First-principles data

In2Ge2O7 (Fd-3m), +1.2% uniaxial strain along [110] by HSE06 -> calculated band gap 3.12 eV; vs experiment: unstrained In2Ge2O7 (C2/m): band gap 4.43 eV
V2O3 (C2/m) by r²SCAN -> lattice parameter a 10.88 Å, cell parameter along the b axis 2.746 Å, c-axis length 6.825 Å, density ρ 5.207 g/cc, mean nearest-neighbour (NN) spacing 1.898 Å, angle between the a and c axes of the conventional cell 110.4 deg; vs experiment: V2O3 (R-3c): density 4.87 g/cm³ (293 K)
Pu (P21/m) by MACE-MPA-0 (machine-learned potential) (remark: doubtful: it relaxed to a cell whose proportions differ from the given one's by over 8%) -> volume 17.9 A^3/atom; vs experiment: Pu (Fm-3m): volume 24.89 Å³/atom (diffraction)
monoclinic scandium oxyfluoride (No. 14), +2% biaxial strain in the (001) plane by r²SCAN -> calculated lowest direct bandgap 4.952 eV
Ag8Sn2Sb (No. 12) by MS0 -> N(E) within ~0.4 eV of EF 0.280 states/eV per atom
Sr4Mg5La (No. 123) by MACE-MPA-0 (machine-learned potential) -> elastic stiffness coefficient c44 21.71 GPa, ν (Hill average) 0.232, vL (polycrystal) 3.789 km s⁻¹, S-wave velocity of the polycrystalline material 2.239 km s⁻¹, Debye temperature derived from elastic moduli 225.2 K
C2H2N6O4 (P21/c) by HSE06+D3(BJ) (remark: doubtful) -> harmonic mean of the directional hole effective masses 5.862 m₀
Sc2Rh4ZnSn (No. 166) by PET-OMat-S (machine-learned potential) -> K0 151 GPa
Mg2Hg3ZnS6 (P3m1), at 2 GPa by HSE06 -> calculated band gap 1.55 eV
Pt5Sn2 (P4/mmm) by HISS -> N(E) within ~0.2 eV of EF 0.150 states/eV per atom, VRH shear modulus G 72.49 GPa, polycrystalline Young's modulus (Hill) 194.5 GPa, elastic stiffness coefficient c11 276.6 GPa, elastic stiffness coefficient c12 149.1 GPa, elastic stiffness coefficient c13 183.2 GPa
MgVN2 (No. 166), no spin by r²SCAN -> volume 9.1 A^3/atom
rock-salt neptunium monosulfide, +1.6% biaxial strain in the (001) plane by HSE06 (remark: doubtful: the cells may be in different spin or electronic states, so their differences needn't come from the stated change) -> net magnetization 2.21 μB per atom
NaGaPH (No. 186) by HSE06 -> strong-absorption onset (α = 10 μm⁻¹) 3.654 eV, reflectivity at 589 nm 20.14 %, refractive index at a wavelength of 589 nm 2.628, absorption index k at 589 nm 0.000, refractive index at a wavelength of 193 nm 1.891, absorption index k at 193 nm 1.824
Nb3CN2 (Immm) by GGA-PBEsol -> volume 10.7 A^3/atom
NiLiAs (F-43m) by r²SCAN -> volume 14.0 A^3/atom
CeP5 (No. 11) by GGA-PBEsol -> calculated band gap 0.00 eV
Lu2BiO2 (No. 139) by SevenNet-0 (machine-learned potential) -> K0 81 GPa
PbCd2ZnSe4 (No. 8), +0.8% biaxial strain in the (010) plane by HSE06 -> volume 29.4 A^3/atom
YCr2Ge2 (No. 139), at 7.5 GPa by GGA-PBEsol -> net magnetization 0.00 μB per atom
Ba3SnO5 (No. 215) by MACE-MPA-0 (machine-learned potential) (remark: doubtful: the cell is unstable against strain in DFT) -> vL (polycrystal) 3.619 km s⁻¹, S-wave velocity of the polycrystalline material 0.714 km s⁻¹, Debye temperature derived from elastic moduli 87.55 K
Ag8Cu (No. 12), +4.5% biaxial strain in the (100) plane, other dimensions held by r²SCAN -> mean nearest-neighbour (NN) spacing 2.846 Å, minimum first-shell distance around Cu 2.736 Å, d_max from Cu to its first coordination shell 3.118 Å
Zr4FeNiBi2 (No. 6) by HSE06 -> formation energy per atom -0.24 eV/atom
silver gallium sulfide (AgGaS2) (No. 156) by LDA (remark: doubtful: the cells may differ in a second way, such as a distortion that only some of them made, so their differences needn't come from the stated change) -> electron effective mass m* 0.27 m₀
Ti2MnPt2CuIn2 (No. 115), on the lattice of Ti2MnPt2CuAl2 by GGA-PBEsol -> elastic stiffness coefficient c33 295.1 GPa, elastic stiffness coefficient c44 130.5 GPa, ν (Hill average) 0.410, vL (polycrystal) 5.316 km s⁻¹, S-wave velocity of the polycrystalline material 2.080 km s⁻¹, Debye temperature derived from elastic moduli 292.9 K